## ZnTe (F-43m)
PBE0 results
calculated E_g: 2.7 eV
experimental value: band gap = 2.3 eV (bulk)

## WSeS (P-6m2, No. 187)
HSE03 results
calculated E_g: 0.9 eV
experimental value: WSeS (P3m1): optical gap = 1.84 eV (film, 1 layer, photoluminescence band centre)

## VTaSe4 (P-6m2), no spin
vdW-DF-cx results
calculated E_g: 0.0 eV

## Ge3Si3C (Cm, No. 8), +2% strain along [001], no Poisson relaxation
DFT-LDA results
calculated E_g: 0.0 eV

## Ga3PAs2 (Cm, No. 8), -2% axial strain in the [010] direction
HSE06@PBE results
calculated E_g: 1.3 eV

## ordered AlAs0.5Sb0.5 (P3m1, No. 156), lattice fixed to that of Ga2AsSb
PBEsol0 results
calculated E_g: 1.6 eV

## ordered Ba0.75Sr0.25Si2 (Cmmm, No. 65)
DFT (PBE) results
calculated E_g: 0.0 eV

## ordered GeS0.25Se0.5Te0.25 (Pm, No. 6), +2% axial strain in the [100] direction
DFT-LDA results
calculated E_g: 0.7 eV

## Pt3SSe3Te2 (P3m1, No. 156), +1.5% biaxial strain parallel to (0001)
DFT-LDA results
calculated E_g: 0.0 eV

## GeSi7 (P-4m2)
hybrid DFT (HSE06) results
calculated E_g: 1.2 eV

## Li4AgF5 (R-3m, No. 166)
DFT (PBE) results
calculated E_g: 2.2 eV

## Rb2NaBiCl6 (P4/mmm, No. 123), +2% biaxial strain parallel to (001)
AM05 results
calculated E_g: 1.5 eV